{"compound": "GeSi6C7", "space_group": "R3m", "system": "-0.5% uniaxial strain along [11-20]", "method": "GGA-PBE", "hole mass (harmonic mean over directions) [m_e]": 0.608, "energy relative to the unstrained cell [meV/atom]": 0.371, "uniaxial stress, positive in tension [GPa]": -2.238}
{"compound": "AuMn", "space_group": "Pm-3m", "method": "MACE-MPA-0 (machine-learned potential)", "highest zone-centre vibration of the computed cell [cm⁻¹]": 169.6}
{"compound": "rock-salt YAs", "space_group": "Fm-3m", "system": "-2.25% uniaxial strain along [001]", "method": "rSCAN", "volume [Å³/atom]": 24.2, "experimental value": "unstrained YAs (Fm-3m): volume 24.21 Å³/atom (diffraction)"}
{"compound": "BaO₆Ru₂Sr", "space_group": "Imm2", "system": "at 5 GPa", "method": "MACE-MPA-0 (machine-learned potential)", "volume [Å³/atom]": 12.6}